Calculated properties

Crystal  Symmetry  System  experiment  Functional  Remark  Result
FeNiF4  Cmmm  -  -  PBEsol  -  density of states within about 0.2 eV of the Fermi level 0.635 states/eV per atom; spin polarisation near the Fermi level -100 %; largest spin moment on one atom 3.518 μB
Ti2CuZnSi4  P-4m2  +3.6% biaxial strain in the (110) plane, other dimensions held  -  PET-OMAD-S (machine-learned potential)  -  energy relative to the unstrained cell 30.27 meV/atom; mean in-plane stress, positive in tension 9.075 GPa
Li2NbBiO6  R-3  +0.75% biaxial strain in the (0001) plane  -  PBE  without LO-TO splitting  top optical phonon 715 cm⁻¹
L12 PtAu3  -  -0.5% uniaxial strain along [111]  -  r²SCAN  -  volume 17 Å³ per atom
Mg2GeSiO6  Cc  -  -  SevenNet-0 (machine-learned potential)  -  shear modulus (Hill average) 61.30 GPa; Young's modulus (Hill average) 150.1 GPa
CuGaSSe  P-3m1  -  -  PET-MAD-S 1.6 (machine-learned potential)  doubtful: it includes the strain energy of another functional's geometry  energy of formation -0.3 eV per atom
TiMoN2  P-3m1  at 15 GPa  -  LAK  -  density of states within about 0.2 eV of the Fermi level 0.302 states/eV per atom
Sn7ZnO8  Cm  -  -  LDA  -  hole mass (harmonic mean over directions) 2.323 m_e
Pt3Ni2Ge2Si3  Cmmm  at 8 GPa  -  PBE+D3(BJ)  -  longest distance from Si to its first shell of neighbours 2.671 Å; change in volume -5.243 %
Sn2PtSe6  P-3m1  at 3 GPa  -  rev-vdW-DF2  -  volume 23 Å³ per atom
GeSi3  P3m1  +3% biaxial strain in the (0001) plane  -  r²SCAN  -  calculated smallest direct gap 0.503 eV
wurtzite AlAs  -  on the lattice of GaAs  unstrained AlAs (cubic, F-43m): smallest direct gap = 2.95 eV  HSE06  -  calculated smallest direct gap 2.421 eV
B2PN  -  nanosheet, +3% biaxial strain in its plane  -  GFN1-xTB (tight binding)  without LO-TO splitting  top optical phonon 1030 cm⁻¹
Cd3F2Br2Cl2  Fmmm  +0.5% uniaxial strain along [001]  -  CHGNet 0.3.0 (machine-learned potential)  -  volume 30 Å³ per atom
HgZnF4  Cmmm  -  -  LDA  -  hole mass (harmonic mean over directions) 2.343 m_e
FeCo2NiGe8  P4/mmm  at 4 GPa  -  r²SCAN  -  volume 14 Å³ per atom
W4S3Se4Te  Cm  -1.6% uniaxial strain along [010]  -  PET-OMAD-S+D3(BJ) (machine-learned potential)  -  energy relative to the unstrained cell 3.260 meV/atom; uniaxial stress, positive in tension -3.467 GPa
SbVTe4  P-6m2  -  -  SCAN  -  calculated band gap 0.0 eV
BaCa2V2O7  Cmcm  -  -  r²SCAN  -  calculated gap between filled and empty bands at the mesh's k-points, which can be wider than the band gap (0 if under 0.1 eV) 0.21 eV
SnYSbS4  I-4m2  -  -  PBE  doubtful: it includes the strain energy of another functional's geometry  energy of formation -0.9 eV per atom
marcasite FeTe2  Pnnm  -  volume = 21.44 Å³/atom (diffraction)  PBEsol  -  volume 20 Å³ per atom
m-HfO2  -  -3% biaxial strain in the (010) plane  -  WC  -  hole mass (harmonic mean over directions) 1.429 m_e
Hg2SSe  P3m1  -  -  PBE  -  density 7.348 g/cm³; mean distance to the nearest neighbour 2.632 Å; lattice constant a 4.338 Å; lattice constant c 7.103 Å; mean distance from the Hg site to its 4 nearest neighbours 2.660 Å
HfZr2S6  P-3m1  -  -  optB88-vdW  doubtful: it includes the strain energy of another functional's geometry  energy of formation -1.8 eV per atom